formula & symmetry & system & theory & result & measured \\
\hline
Co & Fm-3m & - & DFT-PBE & density of states within about 0.4 eV of the Fermi energy 1.153 states/eV per atom; spin polarisation near the Fermi level -68.01 %; max. atomic spin moment m$_s$ 1.642 μ_B & Co (cubic close-packed (fcc), nanocrystalline, Fm-3m): ordered moment = 1.8 μB (film, 21.6 nm, for Co, 300 K, SQUID magnetometry) \\
Ag$_3$Zn$_3$Sn$_2$ & Pm & $\mathrm{Al_{Zn}}$ (site 1 of 3), ε$_{biaxial}$ = -0.5%, strain plane (010) in the ordered-cell basis, Al doping level 16.7% & DFT (LDA) & density of states within about 0.4 eV of the Fermi energy 0.305 states/eV per atom & - \\